First-principles data

Ni3Pt4W2, (100) slab, slab thickness of about 8 Å, surface indexed in the ordered cell | hybrid DFT (HSE06) | E_vac − EF: 4.2 eV
Fe3Ni2Pt in P4/mmm, no. 123 | DFT (r2SCAN) | length of lattice vector a: 2.618 Å | c: 10.66 Å | crystal density: 10.91 g/cc | mean NN distance: 2.526 Å | shortest interatomic contact: 2.502 Å
F8SiZn2 in C2/m, no. 12 | DD-r²SCANH | calculated energy gap: 10.5 eV
CrO8RbS2 in P-3, no. 147, H-for-O substitution (4-fold site), 1 of 24 replaced | DFT (LDA) | total magnetization of the cell: 10 μB | largest local magnetic moment (spin contribution): 3.275 μB
CaIn2O6Ti in R3, no. 146, Tl-for-In substitution (site 2 of 2), 1 of 14 replaced | DFT (r2SCAN) | length of lattice vector a: 5.454 Å | c: 14.56 Å | average nearest-neighbor distance at the 6-coordinate dopant site: 2.281 Å | lattice volume change on a per-atom basis: 0.465 %
UBi2 in P4/nmm, (100) surface, 11.0 Å film | PBEsol+SOC (remark: not the ground state) | calculated energy gap: 0.0 eV; vs expt.: bulk UBi2 (P4/nmm): band gap 0 eV (a metal, no gap)
Ag4Ca5Zn, (101) slab, roughly 7 Å in thickness, a {510} face of the cubic parent, outermost silver substituted with lithium | rev-vdW-DF2 | DOS near EF (about ±0.2 eV): 0.777 states/eV per atom
BeO in P63/m, no. 176, neutral interstitial H, 36-atom cell, Be-rich growth conditions | DFT (r2SCAN) | energy of formation: 2.4 eV
Ba2Ag4Ga3Al in C222, neutral Ag vacancy (site 1 of 3), 30-atom cell, from the pure elements | DFT (PBEsol) | energy of formation: 0.8 eV
HfSe3Sn in P21/m, no. 11 | rVV10 | atomic volume: 28 Å³ per atom
BaSr2CaSb2O in I4mm, (100) surface, 4.9 Å film | DFT (r2SCAN) | calculated energy gap: 1.0 eV
Ag3Pt2 in R-3m, no. 166, (10-11) face, 4.8 Å thick layer | DFT (PBEsol) | DOS near EF (about ±0.2 eV): 0.533 states/eV per atom